Computed values

r2SCAN meta-GGA predicts that CaFe2O4-type MgAl$_2$O$_4$ has a volume per atom of 9 Å3/atom. As measured, MgAl2O4 (Fd-3m) has a volume of 9.45 Å³/atom (diffraction).
r2SCAN and r2SCAN+rVV10 predicts that Tl$_6$SCl$_4$ [P4/mnc, no. 128] has a frequency of the highest polar LO mode of 242 cm^-1.